First-principles data

[BLYP] Ti2AlN (P63/mmc): density of states within about 0.2 eV of the Fermi level = 0.502 states/eV per atom
[DFT (PBEsol)] Ca2Pd2Ag (Immm): density of states within about 0.2 eV of the Fermi level = 0.330 states/eV per atom, shear modulus (Hill average) = 26.12 GPa, Young's modulus (Hill average) = 69.97 GPa, Poisson's ratio (Hill average) = 0.339, longitudinal speed of sound in a polycrystal = 4.140 km/s, transverse speed of sound in a polycrystal = 2.042 km/s
[DFT (PBEsol)] InB2P2As (P3m1): density of states within about 0.2 eV of the Fermi level = 0.213 states/eV per atom, shear modulus (Hill average) = 41.71 GPa, Young's modulus (Hill average) = 109.2 GPa, elastic constant C11 = 145.2 GPa, elastic constant C12 = 28.19 GPa, elastic constant C13 = 85.18 GPa
[SCAN] HgInO2 (P63/mmc): density of states within about 0.2 eV of the Fermi level = 0.360 states/eV per atom
[WC] IrAgNiAl3 (P4mm): density of states within about 0.2 eV of the Fermi level = 0.256 states/eV per atom
[DFT (PBE)] hcp lithium (P63/mmc): density of states within about 0.2 eV of the Fermi level = 0.490 states/eV per atom, mean Fermi velocity = 7.669 10⁵ m/s
[DFT (PBEsol)] α-titanium, +1.5% biaxial strain parallel to (0001): density of states within about 0.2 eV of the Fermi level = 1.075 states/eV per atom, mean Fermi velocity = 2.713 10⁵ m/s, Drude plasma energy (mean over directions) = 3.989 eV, Drude plasma energy (in the basal plane) = 4.034 eV, Drude plasma energy (along c) = 3.899 eV, resistivity times mean free path, ρλ (mean over directions) = 11.26 10⁻¹⁶ Ω m² [experiment: unstrained Ti (P63/mmc): plasma energy = 2.52 eV (Drude fit by eye to infrared optical constants)]
[r2SCAN meta-GGA] AgSn3 (I4/mmm): density of states within about 0.2 eV of the Fermi level = 0.453 states/eV per atom, mean Fermi velocity = 10.46 10⁵ m/s
[vdW-DF] molybdenum phosphide (P-6m2), +4.5% biaxial strain parallel to (10-10): density of states within about 0.2 eV of the Fermi level = 0.476 states/eV per atom, mean Fermi velocity = 5.263 10⁵ m/s, Drude plasma energy (mean over directions) = 4.865 eV, resistivity times mean free path, ρλ (mean over directions) = 12.09 10⁻¹⁶ Ω m², energy relative to the unstrained cell = 71.53 meV/atom, mean in-plane stress, positive in tension = 15.64 GPa
[DFT-LDA] TaSb2 (C2/m): density of states within about 0.2 eV of the Fermi level = 0.135 states/eV per atom
[DFT (PBE)] ZrVC (R3m): density of states within about 0.2 eV of the Fermi level = 0.864 states/eV per atom, mean Fermi velocity = 2.942 10⁵ m/s
[WC] TiRuCN (P4/mmm), at the lattice parameters of TiHfCN: density of states within about 0.2 eV of the Fermi level = 0.834 states/eV per atom, mean Fermi velocity = 2.971 10⁵ m/s, spin polarisation near the Fermi level = -35.17 %, largest spin moment on one atom = 0.773 μB
[DFT (PBEsol)] body-centered cubic sodium: density of states within about 0.2 eV of the Fermi level = 0.460 states/eV per atom, mean Fermi velocity = 10.64 10⁵ m/s, shear modulus (Hill average) = 2.80 GPa, Young's modulus (Hill average) = 7.51 GPa, elastic constant C11 = 8.76 GPa, elastic constant C12 = 7.33 GPa [experiment: shear modulus = 2.52 GPa (bcc), Young's modulus = 6.8 GPa (bcc, 298 K), C11 = 7.32 GPa (single crystal, 298 K), C12 = 6.22 GPa (cubic, single crystal, 299 K)]
[DFT-LDA] LaCu2 (P6/mmm), +2.4% uniaxial strain along [0001]: density of states within about 0.2 eV of the Fermi level = 0.583 states/eV per atom, mean Fermi velocity = 5.611 10⁵ m/s, energy relative to the unstrained cell = 2.007 meV/atom, uniaxial stress, positive in tension = 1.292 GPa
[DFT (PBE)] L12 NbRh3: density of states within about 0.2 eV of the Fermi level = 0.554 states/eV per atom, mean Fermi velocity = 5.355 10⁵ m/s
[DFT (PBEsol)] NiAs-type VP (P63/mmc): density of states within about 0.2 eV of the Fermi level = 0.593 states/eV per atom, shear modulus (Hill average) = 114.5 GPa, Young's modulus (Hill average) = 285.1 GPa, elastic constant C11 = 244.5 GPa, elastic constant C12 = 107.6 GPa, elastic constant C13 = 173.4 GPa